Computed values

According to r2SCAN, MgZn4STe4 [I-4m2] (+3% [110] uniaxial strain) has a volume of 27.7 Å3/atom.

At the r2SCAN level, Ru4ZnGa5 [P4/mmm] shows a formation energy of -0.27 eV/atom.

According to BEEF-vdW, wurtzite-stannite MgCu2SiSe4 has a theoretical electronic band gap of 1.05 eV.

At the r2SCAN level, RuCuP [F-43m] (in the unit cell of RuPtP) shows a N(E) within ~0.2 eV of E_F of 0.528 states/eV per atom, a Fermi-surface average of v_F of 5.994 10⁵ m/s, a Hill shear modulus of 53.21 GPa, an isotropic Young's modulus in the Voigt–Reuss–Hill (VRH) scheme of 141.7 GPa, an elastic constant C11 of 208.9 GPa and an elastic constant C12 of 106.2 GPa.

At the r2SCAN level, Au2CdTe2 [P2_1/m] shows a formation energy of -0.07 eV/atom.

At the r2SCAN level, Rb2CdPbTe4 [I-42m] shows an elastic constant C13 of 7.57 GPa, an elastic constant C33 of 43.03 GPa, an elastic constant C44 of 6.83 GPa and a v_L (polycrystal) of 2.294 km s⁻¹.

At the PBEsol+SOC level, FePdS2 [P-6m2] shows a N(E) within ~0.2 eV of E_F of 0.742 states/eV per atom, a largest local magnetic moment (spin contribution) of 1.951 Bohr magnetons and a largest single-atom μ_orb (magnitude) of 0.041 Bohr magnetons.

At the r2SCAN level, AlMo3 [Immm] shows a volume of 15.4 Å3/atom.

According to PBEsol, triiron boride (Fe3B) [Pnma] (+1% [001] uniaxial strain) has a magnetic moment of 1.24 μB/atom.

At the r2SCAN level, TaTiSi3C5 [Cm] (-1% [001] uniaxial strain) shows a volume of 11.6 Å3/atom.

At the TM level, Cs4Au2BiP [Amm2] shows a formation energy of -0.41 eV/atom.

At the RPA@r²SCAN level, Na2SrSe2 [P-3m1] (remark: doubtful: it includes the strain energy of another functional's geometry) shows a formation energy of -1.71 eV/atom.

At the r2SCAN level, CdMnGe [P4/nmm] (in the unit cell of CdMnSi) shows a mean nearest-neighbor separation of 2.555 Å and a mean distance between the germanium site and the 9 closest atoms of 2.654 Å.

At the HSE06+D3 level, C8Br8O2Te2 [P-1] shows a volume of 25.3 Å3/atom.

At the LDA level, ScAsO3 [R3m] shows a bulk modulus K of 98 GPa.

At the r2SCAN level, Ta6MoW4Ru [Imm2] shows a volume of 16.6 Å3/atom.

At the PBEsol level, CdGa4Sb4Se [R3m] shows a formation energy of -0.20 eV/atom.

At the r2SCAN level, Co3Ir2Si5 [C2/m] shows a volume of 11.9 Å3/atom.

According to r2SCAN, TiZnAl [P6_3/mmc] (+2% [1-100] uniaxial strain) has a volume of 15.5 Å3/atom.

According to r2SCAN, Ba2LaIrO6 [C2/m] ((001) in-plane biaxial strain of +1%) has a lattice parameter along the a axis of 10.59 Å, a unit-cell parameter b of 6.097 Å, a unit-cell edge length c of 6.083 Å, a D_calc of 7.326 g/cm³, a mean nearest-neighbor separation of 2.173 Å and a min. O–1NN distance of 1.975 Å.

According to r2SCAN, Ga2Al2BAs5 [R3m] has a formation energy of -0.32 eV/atom.

At the mBEEF level, Ba4ZnCd [P4/nmm] shows a theoretical electronic band gap of 0.00 eV.

According to r2SCAN, Ni4B3 [Pnma] (at a pressure of 9 GPa) has a volume of 8.0 Å3/atom. Measurements on Ni4B3 (Pnma) at ambient pressure find a volume of 8.36 Å³/atom (diffraction).

At the HSE06 level, VRuGa [P6_3/mmc] shows an elastic constant C33 of 463.1 GPa, an elastic constant C44 of 17.03 GPa and an isotropic Poisson ratio (VRH) of 0.387.

According to PBEsol, Cr7Sn [I4/mmm] (remark: doubtful) has a D_calc of 8.051 g/cm³, a mean nearest-neighbor separation of 2.481 Å, a lattice parameter along the a axis of 4.085 Å, a unit-cell edge length c of 11.93 Å and a mean distance between the tin site and the 14 closest atoms of 2.743 Å.

According to PBEsol, Pb2Mg6Se4Te3S [Fmm2] ((001) in-plane biaxial strain of -3%) (remark: doubtful) has a harmonic mean of the directional hole effective masses of 0.681 m_e.

According to r2SCAN, In2AlAs3 [Imm2] has a lowest ω_opt(Γ) (< 0 if imaginary) of 57.69 1/cm.

At the HSE03 level, Hf3Pd [Pm-3n] shows a theoretical electronic band gap of 0.00 eV.

According to r2SCAN, Pt2Ni2AgRu3 [P1] (remark: doubtful: the average over energy may be far from the value at the Fermi level itself, and can even change the other way) has a N(E) within ~0.4 eV of E_F of 1.289 states/eV per atom.

At the SCAN level, In6N2P3Sb [Pm] (remark: doubtful: it includes the strain energy of another functional's geometry) shows a formation energy of -0.06 eV/atom.

At the PBEsol level, SrRh6Sn3P [P-6m2] shows a formation energy of -0.62 eV/atom.

At the r2SCAN level, HgGe2SnSe4 [Cmmm] shows a N(E) within ~0.2 eV of E_F of 0.184 states/eV per atom.